DFT results

## SnSi4C5 (space group P3m1)
DFT (PBEsol) results
volume: 11.4 Å³ per atom

## ZrHf2SSe5 (space group P3m1), -1.6% equibiaxial strain in (0001)
MACE-MPA-0+D3(BJ) (machine-learned potential) results
volume: 23.2 Å³ per atom

## 2H delafossite AlCuO2, 5 GPa
PBE+D3 results
volume: 9.8 Å³ per atom
measured: AlCuO2 (P63/mmc) at ambient pressure: volume 9.99 Å³/atom (diffraction)

## ZnPb2F6 (space group I4/mmm), 2.5 GPa
rVV10 results
unit cell dimension a: 4.000 angstrom
lattice constant c: 15.50 angstrom
density: 7.955 g/cm^3
average nearest-neighbor distance: 2.223 angstrom
shortest Zn–X distance (X in the first shell): 2.000 angstrom
distance from zinc to the furthest atom in its first coordination sphere: 2.010 angstrom

## MgCd2PAs (space group P3m1), +3.6% uniaxial strain along [11-20]
DFT (PBEsol) results
E_strain: 4.463 meV atom⁻¹
stress along the uniaxial loading direction (positive for tension): 1.871 GPa

## Ga3Al4As7 (space group R3m), ordered, space group R3m, 43% unlike pairs
DFT-LDA results
remark: doubtful: it includes the strain energy of another functional's geometry
formation enthalpy: -0.41 eV/atom

## Al2GaP2Sb (space group Imm2), in the GaAl2P2As lattice
HSE06@PBE results
calculated electronic band gap: 1.45 eV

## wurtzite MgTe (space group P63mc), +2.4% biaxial strain in the (11-20) plane
DFT (PBE) results
remark: without LO-TO splitting
highest phonon wavenumber at q = 0 (without LO–TO splitting): 248 cm^-1

## As2Se3 (space group C2/m), +1% equibiaxial strain in (100)
PBE+D3(BJ) results
distance from selenium to the furthest atom in its first coordination sphere: 3.012 angstrom
out-of-plane strain ε⊥ for the (100) orientation: -0.621 %

## cubic K3ScF6 (space group Fm-3m)
PET-OMat-S (machine-learned potential) results
volume: 18.8 Å³ per atom

## ZrHf2Y (space group Pmm2)
DFT-LDA results
D(E) averaged from about 0.2 eV below to about 0.2 eV above EF: 0.800 states/eV per atom
average vF: 2.853 10⁵ m/s

## Ni2PdRuGe4 (space group Pm)
r2SCAN meta-GGA results
formation enthalpy: -0.30 eV/atom

## WTaSSe3 (space group P3m1), +2.25% equibiaxial strain in (0001), other strain components zero
r²SCAN+rVV10 results
D(E) averaged from about 0.2 eV below to about 0.2 eV above EF: 0.413 states/eV per atom

## Al2PAs (space group F-43m)
r2SCAN meta-GGA results
formation enthalpy: -0.68 eV/atom

## SnAgCu2 (space group Fm-3m), strained +3% in shear between [110] and [001]
MACE-MPA-0 (machine-learned potential) results
E_strain: 2.154 meV atom⁻¹
tangential stress: 1.432 GPa

## AlGaN2 (space group Pmn21)
DFT-LDA results
formation enthalpy: -1.44 eV/atom

## Mo2WNbS8 (space group P3m1), +2% equibiaxial strain in (0001)
PBE+D3(BJ) results
unit cell dimension a: 3.250 angstrom
lattice constant c: 23.88 angstrom
density: 5.514 g/cm^3
average nearest-neighbor distance: 2.431 angstrom
shortest W–X distance (X in the first shell): 2.427 angstrom
distance from tungsten to the furthest atom in its first coordination sphere: 2.427 angstrom

## Bi3GaIn2 (space group C222), +1.6% equibiaxial strain in (100)
PBE+D3(BJ) results
D(E) averaged from about 0.4 eV below to about 0.4 eV above EF: 0.366 states/eV per atom

## AlGaO3 (space group Cm)
rSCAN results
remark: doubtful: it includes the strain energy of another functional's geometry
formation enthalpy: -2.74 eV/atom

## PdPtCs4 (space group R-3m)
DFT (PBEsol) results
Voigt–Reuss–Hill shear modulus: 5.12 GPa
E_Hill: 13.52 GPa
elastic constant C11: 18.99 GPa
elastic constant C12: 8.45 GPa
elastic constant C13: 10.11 GPa

## NiCrAs (space group P-62m), -1.5% axial strain in the [11-20] direction
DFT-LDA results
D(E) averaged from about 0.2 eV below to about 0.2 eV above EF: 0.938 states/eV per atom
spin polarization P close to the Fermi level: -15.41 %
highest spin magnetic moment among all atomic sites: 1.318 μB
E_strain: 1.855 meV atom⁻¹
stress along the uniaxial loading direction (positive for tension): -3.212 GPa
measured: unstrained NiCrAs (P-62m): ordered moment 1.25 μB (powder, for Cr, neutron diffraction)

## Mo2Se3Te (space group P3m1), +1.6% equibiaxial strain in (0001)
PBE+D3(BJ) results
E_strain: 6.291 meV atom⁻¹
average in-plane stress (tensile positive): 3.074 GPa

## Al2SbAs (space group R3m), -1.6% equibiaxial strain in (0001)
PET-OMat-S (machine-learned potential) results
lowest q = 0 optical phonon frequency ν_opt (minus sign if imaginary): 56.96 cm^-1

## Ba2TiSnO6 (space group Pmm2), +2% biaxial strain in the (001) plane, other dimensions held
DFT (PBE) results
E_strain: 10.59 meV atom⁻¹
average in-plane stress (tensile positive): 6.111 GPa